DFT results

- Cr₂Nb₂VN₅ in Imm2: MACE-MPA-0 (machine-learned potential) volume 9.5 Å3/atom
- PdIn2SnO6 in R3: r2SCAN volume 12.6 Å3/atom
- Ag₄Sr in I4/mmm, ε_biax = +1.6% in the (100) plane: HSE06 calculated energy band gap 0.00 eV
- Pd₆MnNb in P4/mmm, external pressure of 10 GPa: HSE12 speed of sound (shear waves, polycrystal) 3.009 km s⁻¹, elastic Debye temperature θD 411.5 K
- Co2Si in Fm-3m: HSE06 (remark: doubtful: it includes the strain energy of another functional's geometry) formation energy per atom 0.20 eV per atom [experiment: Co2Si (Pnma): formation enthalpy -123 kJ/mol (give or take 0.021, at 298 K, by Knudsen effusion mass spectrometry)]
- In₃PAs₂ in P3̄m1: r²SCAN+D3(BJ) (remark: doubtful: it includes the strain energy of another functional's geometry) formation energy per atom -0.15 eV per atom
- Au3Ag in Pmm2: PBEsol Fermi-surface average of vF 10.61 10⁵ m/s
- NbHfSi₄C₆ in Cm: MS2 calculated energy band gap 0.00 eV
- TaAg₂LiSe₄ in C2: WC (remark: doubtful: it includes the strain energy of another functional's geometry) relative energy E_rel (reference: P4̄2m ordering) 163.2 meV atom⁻¹
- 2H-tantalum disulphide in P6₃/mmc, ε_biax = +0.5% in the (0001) plane: HSE06+D3(BJ) calculated energy band gap 0.00 eV
- C₁₀H₄N₂S₂ in P1̄, external pressure of 2 GPa: LDA hole eff. mass (directional harmonic avg.) 1.419 m₀
- In₄AuLiCa₂ in Amm2, cell parameters taken from Sr₂LiAuIn₄: HLE17 calculated energy band gap 0.00 eV
- NiMn₂Cr in Fm3̄m: LDA (remark: doubtful) net magnetic moment μ 0.95 μB per atom
- anatase-type tin(IV) oxide: r2SCAN volume 13.7 Å3/atom [experiment: SnO2 (P42/mnm): volume 11.91 Å³/atom (diffraction)]
- Pt₄Zr₃P₄ in I4̄2m: HISS calculated lowest direct band-gap energy E_dir 1.625 eV, hole eff. mass (directional harmonic avg.) 0.296 m₀
- In₅Pt₂Hf₄ in P2/m, (001)-plane biaxial strain: -2.25%, cell clamped out of plane: PET-OMAD-S (machine-learned potential) strain-induced change in total energy 11.32 meV atom⁻¹, average in-plane stress (σxx + σyy)/2 (tensile > 0) -4.471 GPa
- C₅H₅ClIN in P2₁/m, under uniaxial strain of -2.25% in the [001] direction: evGW0@PBEsol calculated energy band gap 4.82 eV
- RhSb₃Se₃S₅ in Cm: rev-vdW-DF2 volume 23.2 Å3/atom
- lanthanum aluminium oxide in P2₁/m: HSE06 theoretical density 5.067 g/cm³, average nearest-neighbor distance ⟨dNN⟩ 1.903 Å, lattice parameter a 5.630 Å, b lattice parameter 3.906 Å, c 6.803 Å, β angle of the conventional unit cell 110.4 ° [experiment: LaAlO3 (perovskite, R-3c): density 6.532 g/cm³ (from unit-cell volume)]
- Cu₃Co₃Fe₂ in P4̄m2, uniaxial ε_[110] = +2%, ε⊥ = 0: PBEsol net magnetic moment μ 1.27 μB per atom
- GaAlCu₂Se₄ in I4̄: r2SCAN onset energy of strong light absorption (abs. coeff. 10/μm) 2.093 eV, reflectance (589 nm) 31.38 %, n(589 nm) 3.472, optical constant k at λ = 589 nm 0.491, n(193 nm) 2.539, optical constant k at λ = 193 nm 1.794
- PbCdLa in P6₃mc: HSE06 (remark: doubtful) minimum optical phonon frequency ω_min at the Γ point (imaginary modes negative) -35.55 cm^-1
- Al₄CuIr₅ in P4/mmm: PBEsol formation energy per atom -0.74 eV per atom
- InBiS2 in C2/c: HSE06 (remark: doubtful: it includes the strain energy of another functional's geometry) formation energy per atom -0.42 eV per atom